First-principles data

Crystal & Space group & Case & experiment & Functional & Remark & Calculated band gap [eV] \\
\hline
Pd1 Pt2 Sc2 Zr1 & C2/c & +1% isotropic strain within the (001) plane & - & HSE06 & - & 0.00 \\
Ba2 La1 O6 Ta1 & I4/m & - & - & r2SCAN-L & - & 3.82 \\
La2TaNbS8 & C2 & - & - & evGW0@r2SCAN & - & 1.49 \\
In3 Ir2 Ti1 Zr2 & Amm2 & - & - & v2-sregTM & - & 0.00 \\
AgAuGa2Te4 & P1 & - & - & HSE06 & doubtful: it relaxed to a cell whose proportions differ from the given one's by over 8% & 1.26 \\
Lu2 O7 Si2 & C2/m & -1.5% isotropic strain within the (100) plane & unstrained Lu2 O7 Si2 (C2/m): optical gap = 7.15 eV (10 K, exciton peak in synchrotron VUV luminescence excitation) & PBEsol & - & 4.61 \\
As1 Bi1 Ga1 In1 & I2_12_12_1 & cell parameters taken from InGaAsSb & - & WC & - & 0.00 \\
α-Ti & - & shear strain of +3.6% between the [0001] and [11-20] directions & unstrained Ti (P63/mmc): band gap = 0 eV (a metal, no gap) & r2SCAN & - & 0.00 \\
Ag1 La1 Mg1 Si2 & I-4m2 & - & - & r2SCAN & - & 0.00 \\
Hg1 Mg1 O2 & R-3m & - & - & HSE06 & - & 3.16 \\
KZnSb & P63/mmc & - & - & LDA & - & 0.72 \\
Rb4AgH5 & R-3m & - & - & evGW@r2SCAN & - & 3.24 \\
Al2 As1 Ga2 Sb3 & P3m1 & - & - & rev-vdW-DF2 & - & 0.00 \\
Cd2 Mg1 Se1 Te2 & Cm & under an applied pressure of 4 GPa & - & LDA & - & 1.02 \\
Ba1 S5 Sr4 & I4/mmm & cell parameters taken from Sr4PbS5 & - & DD-RSH-CAM & - & 3.93 \\
Cd1 Ge1 Se4 Zn1 & I-4 & uniaxially strained by -2.4% along [100] & - & HSE06 & - & 1.82 \\